At the r²SCAN level, Fe substituting for Ru (next to 4 Ni, 6 Ru and 4 Ti) in NiRu₅Ti₄ (P4/mmm, tetragonal) (20% Fe-doped) shows an electronic DOS in a window of about ±0.4 eV centered on the Fermi energy of 0.475 states/eV per atom, a spin polarization around the Fermi energy of -39.08 %, a total magnetic moment per cell of 3.098 Bohr magnetons and a maximum spin magnetic moment on a single atom of 2.789 Bohr magnetons.

At the HSE level, Ti2Ni2AlSb (R3m) shows a computed max. energy gap near EF of 0.882 eV and a computed ε(lowest unoccupied) − ε(highest occupied) of 0.882 eV.

At the GGA-PBEsol level, neutral Nb on the Ti site in NbTiCN (R3m, rhombohedral) (28-atom supercell, referenced to the pure elements) shows a formation energy of 1.06 eV.

According to r²SCAN, Zr₃CN₂ (P2₁/m, monoclinic) has a V/N of 12.4 Å³/atom.

At the GGA-PBEsol level, Bi substituting for Pb in PbTaS₂ (P6₃/mmc, hexagonal) (sublattice concentration 1/8) (remark: doubtful) shows a substitutional energy of 0.28 eV.

At the r²SCAN+rVV10 level, a two-dimensional structure of ordered WSe₁.₅Te₀.₅ (P2₁/m, monoclinic) (2 layers thick) shows an ionization potential (IP) of 4.64 eV.

At the MACE-MPA-0+D3(BJ) (machine-learned potential) level, MoSSe (P6₃mc, hexagonal) shows a V/N of 18.8 Å³/atom.

According to PET-MAD-S 1.6+D3(BJ) (machine-learned potential), Sn4S4Te3Se (P3m1) (remark: without LO-TO splitting) has a maximum zone-center phonon frequency (no LO-TO splitting) of 304 cm^-1.

At the GGA-PBE level, Pb substituting for In in InP (I-4m2, tetragonal) (biaxial ε∥ = -0.5% on (001), doping level 1/16) (remark: doubtful) shows a total magnetic moment per cell of 0.499 Bohr magnetons and a maximum spin magnetic moment on a single atom of 0.055 Bohr magnetons.

According to PBE0@PBE, the monoclinic ZrO₂ (010) surface (P2₁/c, monoclinic) (10.4 Å slab) has a computed band gap of 4.19 eV. Experimentally, bulk ZrO2 (P21/c) has a band gap of 5.5 eV.

According to PET-OMat-S (machine-learned potential), RuAlLa (Imma, orthorhombic) has a Debye characteristic temperature from elastic data of 268.5 K.

According to PET-OMat-S (machine-learned potential), InBNP (R3m) has an isotropic shear modulus μ (Hill approximation) of 66.29 GPa, a Young's modulus (Voigt–Reuss–Hill average) of 168.4 GPa, an elastic stiffness constant C11 of 223.0 GPa, an elastic stiffness constant C12 of 59.89 GPa, an elastic stiffness constant C13 of 61.21 GPa and an elastic stiffness constant C33 of 296.1 GPa.